Calculated properties

LaSc<sub>3</sub>Ge<sub>4</sub>Si<sub>4</sub> in C222 was studied in PET-OMAD-S (machine-learned potential), where its Γ-point frequency of the computational cell's topmost phonon branch equals 460.8 cm⁻¹.
the (110) stannic sulfide surface in Pa-3 (6.8 Å thin film) was studied in GGA-PBE, where its ⟨d<sub>NN</sub>⟩ equals 2.411 Å, its vertical distance between the film's topmost and bottommost nuclei equals 6.909 Å and its closest atom–atom distance equals 2.033 Å.
Within GGA-PBE, the (110) surface of Au5Ag in C2/m (5.4 Å film) is found to have a near-Fermi-level density of states (DOS, window half-width ≈ 0.2 eV) of 0.256 states/eV per atom.
In experiments on MoTe2 (P21/m), the formation enthalpy is -84 kJ/mol (powder, 298.15 K, quoted from O'Hare and Hope). Within PET-OMat-S (machine-learned potential), 3R-molybdenum(IV) telluride (remark: doubtful: it includes the strain energy of another functional's geometry) is found to have a ΔH<sub>f</sub> of -0.27 eV atom⁻¹.
Ge4STe2Se in Pm was studied in rVV10, where its volume per atom equals 27.0 A^3/atom.
ordered Mo<sub>0.5</sub>W<sub>0.5</sub>Se<sub>2</sub> in P-3m1 was studied in r2SCAN+D3(BJ), where its cell parameter a equals 3.301 Å and its c lattice constant equals 26.08 Å.
A sheet of HfTiS4 in P2/m (2 layers) was studied in PBE+D3(BJ), where its EA equals 5.70 eV.
Within GGA-PBE, the (010) surface of NbPt2 in Immm (8.0 Å film) is found to have a WF of 4.60 eV.
Within PET-OMat-S (machine-learned potential), CsKTe<sub>3</sub> in Cmc2<sub>1</sub> is found to have a volume per atom of 44.1 A^3/atom.
Within GGA-PBEsol, In<sub>2</sub>Ga<sub>3</sub>AsN<sub>4</sub> in P1 (remark: doubtful: the gap is so narrow that the bands may be inverted) is found to have a harmonic average of the effective mass of holes over crystal directions of 0.077 m_e.
MgNi2AgGe2 in Pmn21 was studied in PET-OMat-S (machine-learned potential), where its bulk modulus equals 102 GPa.
Within LDA, a sheet of GeCrTe3 in R-3 (2 layers) is found to have an ionization potential (IP) of 5.19 eV.
Within GGA-PBEsol, the (010) Ti<sub>3</sub>CrN<sub>4</sub> surface in C2/m (4.4 Å thin film) is found to have a net spin moment of 0.19 μB/atom.
As measured, MoO3 (Pnma) has a volume of 12.68 Å³/atom (293 K, diffraction). beta-MoO3 in P21/c was studied in GGA-PBEsol, where its volume per atom equals 13.3 A^3/atom.
Within LAK, In<sub>2</sub>HfSiO<sub>7</sub> in Cm (remark: doubtful) is found to have a harmonic average of the effective mass of holes over crystal directions of 3.073 m_e.
Within TPSS, Au<sub>4</sub>Pb<sub>2</sub>As<sub>3</sub>Sb in Cm (remark: doubtful: it includes the strain energy of another functional's geometry) is found to have a ΔH<sub>f</sub> of 0.14 eV atom⁻¹.